Crystal, Space group, System, Theory, Calculated band gap [eV], observed
N4 Os1 Sr4, #2, -, DFT-HSE06, 0.50, -
Mg2GaSbO6, R3, -, DFT-HSE06, 5.14, -
Bi1 Na2 Sb1 Se4, #74, -, DFT-HSE06, 1.57, -
titanium(IV) oxide (TiO₂), #60, -, DFT-HSE06, 3.50, TiO2 (phase not stated): band gap 3.2 eV (bulk)
Ca1 Ge2 Li4 Mg2 N6, #2, -, DFT-r2SCAN, 2.77, -
LiAlSi2O6, C2/c, -, DFT-r2SCAN, 6.46, -
Ag1 Cu2 Ta1 Te4, #111, -, HSE06 with spin-orbit coupling, 1.52, -
Sr12GdBi11Cu12S36, Pm, -, DFT-HSE06, 2.28, -
B8 Ga2 Ti7 Tl2, #6, spin polarization neglected, DFT-r2SCAN, 0.00, -
Ca3 Cu4 N4 Sr1, #115, -, DD-r2SCANH with spin-orbit coupling, 0.91, -
MgCd4O5, R-3m, -, DFT-HSE06, 1.52, -
P2 S3 Sn1 Zn4, #119, -, HSEsol, 2.16, -
Al3 Cu2 Ni1, #164, -, revTPSS, 0.00, -
Y5TaWO12, P-1, -, G0W0 with spin-orbit coupling, 2.76, -
Cs2 F9 Na1 O3 Rb2 Sn1 W1, #160, -, DFT-HSE06, 5.17, -
Cu7 Se4, #12, -, DFT-r2SCAN, 0.00, -
lithium bichromate (Li₂Cr₂O₇), #43, -, DFT-HSE06, 3.65, -
LaAlI6, P-1, -, DFT-HSE06, 3.74, -
KSr2Ni5Ge5, P4/mmm, -, DFT-HSE06, 0.00, -
Ge7 Hf1 Se7 Y13, #5, -, DFT-HSE06, 0.00, -
Cd4 S3 Se1, #121, -, DFT-HSE06, 1.93, -
Li6Ba8Mg2NF23, I4/mmm, -, DFT-HSE06, 3.75, -
Mo2 S3 Se1, #156, -, DFT-HSE06, 1.17, "Mo2 S3 Se1 (alloy, P63/mmc): optical gap 1.79 eV (1 layer, photoluminescence)"
Ba1 Te4 Y2, #62, -, DD-RSH-CAM with spin-orbit coupling, 1.37, -